Simulation summary

crystal  symmetry  system  functional  remark  calculated band gap Eg [eV]  expt.
NbBiPb2O6  No. 38  -  AM05  -  1.7  -
Si3C2Sn  P3m1  at 2 GPa  LDA  -  0.0  -
SrNa2GeS4  No. 121  -3% [001] uniaxial strain  BLYP+D3  -  2.6  unstrained SrNa2GeS4 (R3c): band gap 3.8 eV (powder, optical absorption edge)
Ga2LaN3  No. 164  keeping the LaIn2N3 lattice  GGA-PBEsol  -  0.0  -
Ga3InAs4  No. 115  keeping the InGa3P4 lattice  GGA-PBE  -  0.9  In0.25Ga0.75As (alloy, F-43m): band gap 1.18 eV (film, strained on GaAs, optical measurement)
Pb2AlNbO6  P4/mmm  +3.6% biaxial strain in the (110) plane  PBE0@PBE  -  3.3  -
NbBiC2  No. 186  at 2 GPa  HSE06+D3(BJ)-ATM  -  0.5  -
ReMoSe4  No. 187  at 4.5 GPa  PBE+D3(BJ)  -  0.0  -
RuTaC2  No. 123  -  GGA-PBE  -  0.0  -
MgO  No. 225  -  LAK  -  5.9  band gap 7.8 eV (rock-salt, approximate)
ZrSiO4  F-43m  on the lattice of GeSiO4  GGA-PBE  -  5.1  unstrained ZrSiO4 (amorphous): band gap 6.0 eV
InBN2  No. 115  +1% [110] uniaxial strain  LDA  -  0.9  -
PtHfS4  No. 156  -  HSE06  -  1.4  -
Rb4Br3Cl  No. 221  -  HSEsol  -  5.4  -
TiHfMn2O6  No. 146  -  HSE06  -  3.6  -
MoWSe4  No. 187  biaxial ε∥ = +3%, (0001) plane  HSE06  -  1.0  Mo0.5W0.5Se2 (monolayer, P63/mmc): optical gap 1.65 eV (monolayer, 12 K, photoluminescence)
As3Al2B3N8  No. 25  -  PBE+D3(BJ)  -  0.0  -
Mn3Fe3Ga2  Amm2  +3% biaxial strain in the (010) plane  GGA-PBEsol  -  0.0  -
Na2LiSc3S6  P2/m  -  r2SCAN+rVV10  -  0.4  -
VOCl  No. 59  -  rVV10  -  0.0  band gap 2.0 eV (orthorhombic layered oxyhalide (FeOCl type), optical absorption)
t-HfO2  -  -2.4% [001] uniaxial strain  HSE06@PBE  -  6.3  unstrained HfO2 (amorphous): band gap 5.7 eV (electron energy loss spectroscopy)
1T-HfS2  -  under biaxial strain of -3.6% in the (0001) plane, other dimensions fixed  HSE06@PBE  -  1.2  unstrained HfS2 (P-3m1): band gap 1.7 eV
AgIn2Au3  No. 12  at 2 GPa  r²SCAN  -  0.0  -
Ba2NbSnO6  I4/m  -  GGA-PBEsol  -  0.0  -
rhombohedral BiFeO3  R3c  -  MS2  not the ground state  0.6  -
LiOH  P4/nmm  +1% biaxial strain in the (001) plane  HSE06@PBE  -  6.1  -
MnP-type NiSi  -  -0.5% [010] uniaxial strain  LDA (VWN)  -  0.0  unstrained NiSi (Pnma): band gap 0 eV (metallic, no gap)
TiAl2SrO6  No. 123  -  HSE06  -  1.3  -
SnZnO3  No. 13  biaxial ε∥ = -2%, (001) plane  HSEsol  -  0.9  SnZnO3 (phase not stated): band gap 3.5 eV (1e+20 carriers per cm³)
HfPbO2S  No. 123  at 6 GPa  HSE06  -  1.8  -
GaIn3P4  No. 8  -  WC  -  0.5  In0.75Ga0.25P (P63mc): band gap 1.6 eV (nanostructure, 10 K, photoluminescence assigned to band-to-band emission)
Al6TeS2Se3  -  2D sheet  HSE06@PBE  -  2.7  -